Q: What does r2SCAN give for tetragonal Sc-Pt-Sn compound ScPt6Sn in P4/mmm, No. 123?
A: The magnetic moment is 0.00 Bohr magnetons per atom.

Task: estimate the r2SCAN result for trigonal Y-Mg-Au compound YMg2Au3 in P-3m1, No. 164.
Answer: formation energy from the elements -0.73 eV per atom

Q: What does TASK give for monoclinic ScGa3N4 (scandium gallium nitride) in Cm, No. 8?
A: The computed Eg^dir − Eg (TASK) is 0.09 eV.

Task: estimate the r2SCAN result for a (100)-oriented orthorhombic AgSbTe surface in Pnma, No. 62.
Answer: E_vac − EF 4.51 eV

Task: estimate the HSEsol result for olivine-type Mn2SiS4 in Pnma, No. 62.
Answer: volume per atom 19.4 Å³/atom
When it is measured, the volume is 20.00 Å³/atom (diffraction).

Q: What does r2SCAN+rVV10 give for Y4HgTe3 in Cmmm?
A: The ratio of the second-largest to the largest principal plasma energy is 0.95, the fraction of incident solar radiation absorbed by a flat surface is 57 %, the daylight transmittance at a film thickness of 10 nm is 50 %, the localized surface plasmon resonance quality factor −ε1/ε2 at 633 nm is 0.00, the optical reflectivity at a wavelength of 633 nm is 38 % and the polarised reflectance contrast ΔR at 633 nm is 4 points.

Task: estimate the r2SCAN+rVV10 result for trigonal CsKAg2Te2 (cesium potassium silver telluride) in P-3m1, No. 164.
Answer: volumetric mass density 5.30 g/cm^3, energy above the lowest-energy combination of other phases -1 meV atom⁻¹ and E_coh 2.93 eV per atom

Q: What does r2SCAN give for a (11-20)-oriented surface of rhombohedral Tb7MnBr12 (terbium manganese bromide) in R-3, No. 148 (remark: 4f levels left out)?
A: The ionisation energy is 3.90 eV.

Q: What does r2SCAN+rVV10 give for monoclinic sodium orthothioborate in C2/c, No. 15?
A: The volumetric mass density is 2.09 g/cm^3, the energy above the lowest-energy combination of other phases is -67 meV atom⁻¹ and the E_coh is 3.83 eV per atom.

Q: What does r2SCAN give for Sc6WO12 in R-3?
A: The computed hydrostatic band-gap deformation potential (∂Eg/∂ ln V) is -0.54 eV and the band gap pressure coefficient is 3.0 meV per GPa.

Task: estimate the HSE06 result for orthorhombic Ca3In2O6 (calcium indium oxide) in Pbam, No. 55.
Answer: magnetic moment 0.00 Bohr magnetons per atom

Task: estimate the HSE06 result for sphalerite-type cadmium telluride.
Answer: computed E_gap 1.51 eV
Experimentally, CdTe (F-43m) has a band gap of 1.5 eV (zinc blende).

Q: What does Boltzmann equation in the hybrid HSE06 give for beta-lanthanum scandium borate?
A: The relative weight of the Wigner coherence term in κ_lat at 300 K (BTE with the HSE06 hybrid functional) is 17.00 %, the lattice thermal conductivity anisotropy ratio κ_max/κ_min at 300 K (BTE, HSE06) is 1.01, the κL along the lowest-κ direction at 300 K (HSE06, BTE) is 3.47 W/mK, the HSE06-BTE average phonon linewidth normalized by frequency at 300 K is 2.20 % and the Tr(κph)/3 at 300 K at the HSE06 level is 3.48 W/mK.
When LaSc3(BO3)4 (monoclinic, C2/c) is measured, the thermal conductivity is 3.2 W/(m K) (single crystal, 300 K, undoped).

Q: What does r2SCAN+rVV10 give for monoclinic strontium aluminate?
A: The formation energy from the elements is -3.36 eV per atom.
Measurements on it find a formation enthalpy of -2338.9 kJ/mol (298 K).

Task: estimate the AMSET without the carriers' screening of phonons (r2SCAN's bands fitted to HSE06's, with spin-orbit coupling) result for rhombohedral In6MoO12 (indium molybdenum oxide) in R-3, No. 148.
Answer: relative contribution of polar optical phonons to electron scattering in the pure crystal at 900 K 98 %, thermoelectric power factor (PF) anisotropy ratio, best/worst axis, with electron doping optimised for the best axis (AMSET, T = 900 K) 1.1, AMSET-calculated best-axis power factor (PF) at 900 K, maximized over electron concentration 1.0 μW/(cm K²), AMSET n-type conductivity at 900 K for n = 10¹⁹ cm⁻³ 0.00 S/cm and electron drift mobility μ computed using AMSET at a carrier density of 10¹⁹ cm⁻³ and 900 K 0.0 cm2/V·s

Task: estimate the the Bethe-Salpeter equation (on r2SCAN's bands) result for huntite-type YAB.
Answer: BSE binding energy of the lowest singlet exciton 1.439 eV, splitting between the lowest singlet and the lowest bright exciton 176 meV, energy of the first non-dark singlet exciton relative to the lowest singlet 176 meV, total oscillator strength per unit volume of the lowest-energy bright exciton 0.33 per nm³, oscillator strength of the first bright exciton along its strongest polarization direction 0.5 per nm³ and ΔEST 183.0 meV